Simulation summary

[r2SCAN] In₂AgSc₃ (space group P3̄m1), Zn replacing Ag, 1-in-6 replacement: substitution energy E_sub = -0.11 eV
[PBEsol] AZTS (Ag₂ZnSnS₄) (space group Pmc2₁): Debye temperature ΘD from the average sound velocity = 221.8 K
[MS-B86bl] CrAg₂O₂ (space group P3̄m1), (101̄0) face, film 7.6 angstroms in thickness (remark: doubtful: it includes the strain energy of another functional's geometry): specific surface energy = 0.96 J/m²
[LDA] Au₂Pd₃Cr (space group P2/m), Pt replacing Pd (next to 6 Au, 2 Cr and 4 Pd), 1-in-12 replacement (remark: doubtful: it includes the strain energy of another functional's geometry): substitution energy E_sub = 0.08 eV
[PBEsol] double perovskite NiMoBa₂O₆, neutral Mo-on-Ni antisite defect, 40-atom supercell, referenced to the pure elements (remark: not the ground state): E_f = -2.16 eV
[r2SCAN] manganese monoxide (MnO) (space group P4₂/mmc): average volume per atom = 11.7 Å³ per atom [measured: MnO (Fm-3m): volume = 10.96 Å³/atom (diffraction)]
[r2SCAN+rVV10] Fe7Co2 (space group P-3m1): formation enthalpy = -0.12 eV per atom
[vdW-DF-cx] CaYIr (space group F-43m), (110) surface, 7.1 Å film (remark: doubtful: it includes the strain energy of another functional's geometry): specific surface energy = 1.22 J/m²
[HSE06] VTa₄HfC₄ (space group P2/m): DOS within ~0.4 eV of EF = 0.261 states/eV per atom
[PBEsol] Rh₅ScMg₄ (space group P4/mmm), Ca replacing Mg (next to 5 Mg, 8 Rh and 1 Sc), 1-in-16 replacement: substitution energy E_sub = 0.70 eV
[HSE06] Ga2Al3 (space group R-3m), (10-11) surface, 5.0 Å film (remark: doubtful: it includes the strain energy of another functional's geometry): specific surface energy = 0.66 J/m²
[HSE06] FeLa (space group R3̄m), (112̄0) face, film 5.9 angstroms in thickness (remark: doubtful: the result may owe much to the strain of another method's geometry): net magnetization = 0.72 Bohr magnetons per atom
[PBEsol] Pt₈Rh (space group I4/mmm): formation enthalpy = 0.00 eV per atom
[PBEsol] TaNbGe4 (space group C2/m): average volume per atom = 15.9 Å³ per atom
[r2SCAN+SOC] ordered ScTe₀.₅S₀.₅ (space group P6₃/mmc), (112̄0) face, film 7.6 angstroms in thickness: electron work function = 3.36 eV
[WC] Ir₄CaSi₂ (space group P4₂/mnm), (001) face, film 9.6 angstroms in thickness (remark: doubtful: it includes the strain energy of another functional's geometry): specific surface energy = 2.31 J/m²